UIr3B2 (P6/mmm, hexagonal), Rh-on-Ir substitution, 1 in 18 by PBEsol → near-Fermi-level density of states (DOS, window half-width ≈ 0.4 eV) 1.101 states/eV per atom, spin polarization P close to the Fermi level 64.32 %, total spin magnetic moment of the cell 12.06 μB, max. atomic spin moment m_s 1.869 μB
Mn3Ga2Al2 (C2/m), (100) surface, 12.1 Å film by N12 → near-Fermi-level density of states (DOS, window half-width ≈ 0.2 eV) 0.708 states/eV per atom, spin polarization P close to the Fermi level -15.54 %, max. atomic spin moment m_s 3.043 μB
RbAu2AsS4 (I222, orthorhombic) by HISS → computed smallest direct gap 2.836 eV, hole conductivity effective mass (directional harmonic mean) 0.749 m_e
(100)-oriented CrSnO4 surface (I-4m2, tetragonal), 3.8 Å film by r2SCAN+rVV10 → conduction band minimum below the vacuum level 6.0 eV
(101)-oriented ZrCo2Ni4 surface (I4/mmm, tetragonal), 3.7 Å film by PBEsol → near-Fermi-level density of states (DOS, window half-width ≈ 0.2 eV) 1.233 states/eV per atom, spin polarization P close to the Fermi level -64.45 %, max. atomic spin moment m_s 1.698 μB
Ge6Si3C (Cm, monoclinic), Bi-on-Ge substitution (site 3 of 6), 1 in 18 by optB88-vdW → near-Fermi-level density of states (DOS, window half-width ≈ 0.4 eV) 0.174 states/eV per atom
PbTiO3 (P21/m), neutral O vacancy (2-fold site), 30-atom cell, from the pure elements by r2SCAN+rVV10 → E_f 4.9 eV
monoclinic Ba2TiO4, Gd-on-Ti substitution, 1 in 4 by SCAN0 (remark: doubtful) → computed widest band gap in the vicinity of the Fermi level 2.980 eV
η2-AlCu (C2/m), Ga substituting for Al (next to 5 Al and 6 Cu), 1 in 15 by PBEsol (remark: doubtful) → near-Fermi-level density of states (DOS, window half-width ≈ 0.4 eV) 0.196 states/eV per atom
Cd2HgSSe2 (I-4m2), (100) surface, 4.3 Å film by PET-MAD-S 1.6 (machine-learned potential) → surface energy σ 0.3 J m-2
W3RhB3 (Cmcm, orthorhombic) by HSE06 → near-Fermi-level density of states (DOS, window half-width ≈ 0.4 eV) 0.317 states/eV per atom
Ca2Pt3PdZn4 (C222, orthorhombic), Cu-on-Zn substitution (site 2 of 3), 1 in 12 by r2SCAN → a-axis length 5.857 Å, unit cell dimension b 5.858 Å, c lattice constant 10.67 Å, average of the 4 shortest interatomic distances from the doping site 2.538 Å, volume change per atom -0.546 %
Ru2NiB2 (P4/mbm, tetragonal) by HSE06 → near-Fermi-level density of states (DOS, window half-width ≈ 0.4 eV) 0.436 states/eV per atom
(110)-oriented MgMnF4 surface (C2/c, monoclinic), 9.2 Å film by PBEsol → surface energy σ 0.5 J m-2
CuCd2InS4 (Fmm2, orthorhombic) by LDA → computed E_gap 0.4 eV
(10-10)-oriented ZrCuAl surface (P-62m, hexagonal), 17.0 Å film by HSE06 → work function Φ 3.5 eV
Sn4PtS10 (C2/m, monoclinic), two-dimensional crystal, 2 layers by HSE06+D3(BJ) (remark: doubtful: differences from other cells or methods may come from unequal k-meshes, smearings or other settings) → computed E_gap 2.4 eV
Hf2Si, film, in (100) orientation,, about 10 Å thick, with Zr for the outermost Hf by vdW-DF3-opt2 → work function Φ 3.2 eV
Zr2Ni12Si7 (P-3, trigonal) by r2SCAN → a-axis length 9.145 Å, c lattice constant 3.544 Å
Ti2Ir2In (P4/mbm, tetragonal), neutral In-on-Ir antisite, 40-atom cell by HISS → near-Fermi-level density of states (DOS, window half-width ≈ 0.4 eV) 0.369 states/eV per atom
Y2Pt3PdGa2 (P3m1, trigonal), neutral Y-on-Pt antisite (next to 3 Ga, 1 Pd, 3 Pt and 4 Y), 32-atom cell by r2SCAN → avg. 1NN radial relaxation around the defect (+ outward, − inward) 0.101 Å, maximum change in position of a host atom 0.305 Å
LaVO4 (I41/a) by SCAN+rVV10 → computed smallest direct gap 3.709 eV
SrCaCo4GaB3 (C2, monoclinic) by r2SCAN → ρ 5.628 g/cm^3, average nearest-neighbour interatomic distance 2.178 Å, a-axis length 5.731 Å, unit cell dimension b 9.024 Å, c lattice constant 5.929 Å, angle between the a and c axes of the conventional cell 116.4 °
Ti3Ir (Immm), (010) surface, 4.4 Å film by HSE06 → computed E_gap 0.0 eV; vs observed: bulk Ti3Ir (Pm-3n): band gap 0 eV (a metal, no gap)
chalcopyrite CuAlSe2, Ta-on-Cu substitution, 1 in 8 by AM05 → total spin magnetic moment of the cell 3.925 μB, max. atomic spin moment m_s 1.778 μB
(10-11)-oriented SrAg2Te2 surface (P-3m1, trigonal), 7.1 Å film by HISS (remark: doubtful: it includes the strain energy of another functional's geometry) → surface energy σ 0.2 J m-2
post-perovskite MgGeO3 by mBJ → computed widest band gap in the vicinity of the Fermi level 4.782 eV, computed highest occupied to lowest unoccupied eigenvalue gap 4.782 eV; vs observed: MgGeO3 (Pbca): optical gap 5.68 eV (polycrystal, 295 K, diffuse reflectance)
LiCa2AgCl6 (R3, rhombohedral), neutral Ag interstitial, 30-atom cell by TASK (remark: doubtful) → total spin magnetic moment of the cell 1 μB
Pd4Co3NiGe4 (I-42m, tetragonal) by r2SCAN → enthalpy of formation -0.3 eV/atom
La3Ag3Zn8 (C2/m, monoclinic) by PBEsol → near-Fermi-level density of states (DOS, window half-width ≈ 0.4 eV) 0.563 states/eV per atom
(100)-oriented Ru5Ir4 surface (I4/mmm, tetragonal), 12.1 Å film by LDA (remark: doubtful: it includes the strain energy of another functional's geometry) → surface energy σ 3.9 J m-2
BaMg2P2O8 (P-3), (10-11) surface, 12.0 Å film by r2SCAN → computed smallest direct gap 4.899 eV